HSE12 predicts that α′-Ag3In has a lowest optical phonon at the zone centre (negative if imaginary) of 92.85 cm⁻¹. rSCAN gives Hf2MoIn (P4/mmm) a formation energy of -0.28 eV/atom. PBEsol gives Al2SiO5 (Pnnm) a static dielectric constant of 7.2. In the lab, it shows a static permittivity of 8.28 (measured on mineral powder). GAM gives L12 TiNi3 (Pm-3m) a bulk modulus of 162 GPa.